## dolomite-type MgCdC2O6 (R-3)
MACE-MPA-0 (machine-learned potential) results
V/N: 10.7 Å³/atom
measured: volume = 10.30 Å³/atom (diffraction)

## In2Al6As7P (P3m1, No. 156)
GFN1-xTB (tight binding) results
remark: without LO-TO splitting
highest Γ-point phonon frequency: 412 cm-1

## montroydite (HgO) (Pnma, No. 62), -1.6% isotropic strain within the (010) plane
r2SCAN+D3(BJ) results
V/N: 16.0 Å³/atom
measured: unstrained HgO (Pnma): volume = 16.07 Å³/atom (diffraction)

## CS2 (P42/mnm, No. 136), at 0.5 GPa
PET-OMAD-S+D3(BJ) (machine-learned potential) results
elastic modulus C44: 5.45 GPa
Poisson's ratio from the Hill-averaged bulk and shear moduli: 0.320

## Cs2AlH5 (P4/mmm, No. 123)
HSE06+BSE results
lowest direct exciton binding energy: 0.893 eV
EX (lowest bright state): 3.114 eV
real part of the complex refractive index at 589 nm with excitonic effects: 1.966

## TiNiB (P-3m1, No. 164), in the unit cell of TiAuB
DFT (r2SCAN) results
average distance from each atom to its closest neighbor: 2.280 angstrom
mean bond length between the Ni site and its 12 nearest neighbours: 2.937 angstrom

## HfPtIn (P-62m)
DFT (r2SCAN) results
mean density of states in a window of roughly ±0.2 eV centred on EF: 0.241 states/eV per atom

## Fe3PdNi12 (P4/mmm, No. 123)
BEEF-vdW results
net magnetic moment μ: 1.01 μB per atom

## NiCo2Ge2 (P4/mbm), at 20 GPa
DFT-PBEsol results
mean density of states in a window of roughly ±0.2 eV centred on EF: 0.622 states/eV per atom

## As2S2Se (R-3m, No. 166)
r2SCAN+D3(BJ) results
V/N: 21.1 Å³/atom

## K2Sn2O5 (C2/m)
DFT-PBEsol results
median of the energy distribution of optical transitions: 7.581 eV

## Ni3Rh3Al2 (Pmmm, No. 47), in the unit cell of Pt3Rh3Al2
optB88-vdW results
net magnetic moment μ: 0.11 μB per atom

## CsLiZrF6 (P312, No. 149), +3% isotropic strain within the (0001) plane
hybrid DFT (HSE06) results
a: 5.670 angstrom
c lattice constant: 6.359 angstrom
mass density: 3.236 g/cm3
average distance from each atom to its closest neighbor: 2.145 angstrom
shortest Li nearest-neighbour distance: 2.131 angstrom
first-shell Li bond distance (max.): 2.131 angstrom

## Ti3Ni5 (Cmmm, No. 65)
MACE-MPA-0 (machine-learned potential) results
remark: doubtful: it relaxed to a cell whose proportions differ from the given one's by over 8%
V/N: 12.7 Å³/atom

## Mg2Mn2S3Te (Cm), spins up-up-down
DFT-PBEsol results
average distance from each atom to its closest neighbor: 2.452 angstrom

## AgAlS2 (P3m1, No. 156)
DFT (LDA) results
calculated Eg^dir: 1.671 eV
measured: AgAlS2 (chalcopyrite, I-42d): band gap = 3.13 eV